| Formula | Space group | Case | Functional | Remark | Result | experiment |
|---|---|---|---|---|---|---|
| Ba3Ho2P4S16 | Pbcn | - | r²SCAN0 | 4f levels left out | computed bandgap 4.39 eV | - |
| Pt2B | P6_3/mmc | on the r2SCAN structure | RPA | - | cohesive energy 5.74 eV atom⁻¹ | - |
| W18O49 | P2/m | - | PBEsol | - | volume per atom 13.2 Å³/atom | volume 13.13 Å³/atom (diffraction) |
| Mo2S3 | P21/m | - | r²SCAN0 | - | ΔE_f -0.82 eV atom⁻¹ | formation enthalpy -407.1 kJ/mol |
| Tl2Cd2(SO4)3 | P213 | - | vdW-DF-cx | - | ΔE_f -1.37 eV atom⁻¹ | - |
| Tm2CdS4 thiospinel | - | - | r²SCANh | - | a-axis length 11.102 angstrom | a = 11.085 Å (experimental value from ICSD) |
| Ir2S3 | Pbcn | - | r²SCAN | - | a-axis length 8.501 angstrom; unit-cell edge length c 6.166 angstrom | - |
| KBiSe2 | R-3m | - | MS2 | - | ΔE_f -0.82 eV atom⁻¹ | - |
| GdScS3 | Pnma | on the r2SCAN structure | PBEsol with its own U and V | - | Gd spin moment 6.89 μ_B | - |
| fluorite-type PbF2 | - | - | revPBE+D3 | without LO-TO splitting | highest optical phonon frequency at Γ 242 cm^-1 | highest zone-centre phonon 257 cm⁻¹ (300 K, Raman scattering) |
| russellite Bi2WO6 | - | - | r²SCAN+D4 | - | volume per atom 13.6 Å³/atom | volume 13.53 Å³/atom (296 K, diffraction) |
| BaIrO3 | Pm-3m | - | AM05 | - | volume per atom 12.8 Å³/atom | volume 13.79 Å³/atom (diffraction) |
| TiAl3-type VPt3 | - | - | MS2 | - | a-axis length 3.832 angstrom; unit-cell edge length c 7.861 angstrom | a = 3.86 Å (TiAl3 type (DO22)) |
| Cs2ZnGe3Se8 | P2_12_12_1 | - | optB88-vdW | - | a-axis length 7.632 angstrom; unit-cell parameter b 12.498 angstrom; unit-cell edge length c 17.916 angstrom | a = 7.576, b = 12.619, c = 17.654 Å (293 K, diffraction, on the paper's own axes) |
| WOCl4 | I4 | - | HSE06, corrected for spin-orbit coupling | - | computed bandgap 2.99 eV | - |
| hexagonal InGaO3 | P6_3/mmc | - | HSE06+D3 | - | computed bandgap 3.46 eV | InGaO3 (β-Ga2O3 type, C2/m): band gap 3.3 eV (approximate) |